Computed values

Crystal	Space group	Case	Functional	Remark	Calculated minimum vertical band gap [eV]	observed
rutile hafnium oxide	-	(001) face, 19.4 Å thick layer	DFT (r2SCAN)	-	4.325	bulk HfO2 (monoclinic, P21/c): smallest direct gap 5.61 eV (powder, 300 K, diffuse reflectance)
hexagonal germanium dioxide	-	(0001) face, 9.5 Å thick layer	DFT-PBEsol	-	3.586	bulk GeO2 (hexagonal, quartz type, P3121): band gap 6.6 eV
GaAl2As3	I-4m2	-	hybrid DFT (HSE06)	-	2.090	-
magnesium oxide	-	(001) face, 8.4 Å thick layer	hybrid DFT (HSE06)	-	4.948	bulk MgO (Fm-3m): band gap 7.8 eV
BrFNa2	P4/mmm	(110) face, 5.6 Å thick layer	HSE06@PBE	-	6.170	-
AlN3ScY	P3m1	(11-20) face, 9.6 Å thick layer	DFT-PBE	-	1.338	-
BGaInP3	P3m1	(11-20) face, 7.5 Å thick layer	DFT-PBEsol	-	1.014	-
ZrO2	P42/nmc	(100) surface, 3.6 Å film	DFT-PBEsol	-	3.644	ZrO2 (tetragonal, P42/nmc): smallest direct gap 5.87 eV (film, nanostructure, 5 nm layers in Al2O3 nanolaminate, Al2O3 absorption subtracted, optical transmission and reflection)
RbSO2F	P21/m	-	r2SCAN+rVV10	-	4.548	-
3R-molybdenum disulfide	-	-	r2SCAN+rVV10	-	1.889	-
CaGaGeH	P3m1	-	revPBE	-	1.036	-
ordered In0.5Ga0.5Se	P-3m1	atomically thin sheet, 2-layer slab	HSE06@PBE	-	1.828	-
ordered Ga0.2Al0.8P	R3m	(11-20) face, 7.7 Å thick layer	DFT (LDA)	-	1.472	-
Bi3SbTe6	Cm	atomically thin sheet, 1-layer slab	PBE+D3(BJ)	-	1.185	-
BaCdSbF	P4/nmm	(100) surface, 7.0 Å film	HSE06@PBE	-	0.976	-
wurtzite-derived zinc silicon nitride	-	(010) face, 9.4 Å thick layer	DFT (LDA)	-	2.928	-
YSc2N3	Cmcm	(001) surface, 4.7 Å film	r2SCAN+D3(BJ)-ATM	-	1.044	-
ZrSSe	P63mc	sheet, 1 layer	DFT (r2SCAN)	-	1.453	-
Na2S	Fm-3m	(110) surface, 11.3 Å film	PBE+D3(BJ)	-	2.472	-
IPZn2	R3m	-	HSE06+D3(BJ)	-	1.722	-
HgTe3Zn2	P3m1	(11-20) face, 6.6 Å thick layer	HSE06@PBE	-	2.120	-
wurtzite aluminum antimonide	-	(10-10) face, 11.3 Å thick layer	PBE0@PBE	-	2.278	bulk AlSb (F-43m): smallest direct gap 2.32 eV
Ga2In4SSe5	Cm	atomically thin sheet, 1-layer slab	r2SCAN+D4	-	2.139	-
ordered In0.5Ga0.5N	Pmc2_1	(010) face, 11.7 Å thick layer	PBE0@PBE	-	2.081	In0.5Ga0.5N (alloy, wurtzite, P63mc): band gap 1.75 eV (film, 295 K, optical absorption)
GeSc2SeTe3	Imm2	(010) surface, 8.8 Å film	hybrid DFT (HSE06)	-	1.290	-
AlInO3	Cc	(010) face, 9.1 Å thick layer	hybrid DFT (HSE06)	-	3.683	-
corundum-type In2O3	R-3c	(0001) surface, 7.3 Å film	DFT-PBEsol	-	1.628	bulk In2O3 (Ia-3): optical gap 3.7 eV (roughly, the onset of strong absorption, above a weak onset, at an unstated temperature)
Ga2InP3	Cmc2_1	-	HSE06@PBE	-	1.796	-
germanium telluride	P6_3/mmc	(10-10) face, 7.4 Å thick layer	DFT-PBEsol	doubtful: the gap is so narrow that the bands may be crossed or inverted	0.053	-
PtS8SnZr2	C2/m	-	PBE0@PBE	-	2.422	-
Sr3As4	Fdd2	-	DFT (r2SCAN)	-	1.092	-
InO6PSr2	Fm-3m	-	HSE06@PBE	-	3.287	-